- Sn4S5Se3 in Cm, -2.4% biaxial strain in the (001) plane: HSE06@PBE calculated E_g 0.97 eV; vs observed: unstrained SnS1.25Se0.75 (alloy, P-3m1): optical gap = 1.71 eV (300 K, piezoreflectance)
- Ga4Te3Se in P3m1, #156, uniaxial strain ∥ [0001]: +3%: HSE06@PBE calculated E_g 1.12 eV